{"formula": "LiNbS3", "sg": "R-3", "case": "+1.5% uniaxial strain along [1-100], other dimensions held", "xc": "HSE06@PBE", "computed bandgap energy [eV]": 1.9}
{"formula": "orthorhombic CaFeIn₃Ge", "sg": "Cmcm", "xc": "GGA-PBE", "average volume per atom [A^3/atom]": 23}
{"formula": "cristobalite-type BPO₄", "xc": "GGA-PBE", "lowest optical phonon frequency at Γ (imaginary shown as negative) [cm^-1]": 217.2, "mean clamped-ion dielectric constant": 2.591, "long-wavelength refractive index n∞ averaged over polarisation directions": 1.610, "signed birefringence (nε − nω)": 0.006, "experiment": "electronic permittivity 2.7 (tetragonal I-4, single crystal, in the basal plane, 300 K, FTIR reflectivity), refractive index 1.597 (high-cristobalite type, at 589 nm, mean index), size of the birefringence 0.0056 (at 589 nm)"}
{"formula": "rhombohedral Ga₂Te₃", "sg": "R3̄m", "xc": "PBE+D3(BJ)", "theoretical density [g/cm^3]": 6.717, "average nearest-neighbor distance ⟨dNN⟩ [angstrom]": 2.791, "a [angstrom]": 4.069, "c lattice constant [angstrom]": 27.02, "average Ga-site bond length (6 nearest neighbors) [angstrom]": 2.853, "experiment": "Ga2Te3 (α, F-43m): density 5.57 g/cm³ (300 K)"}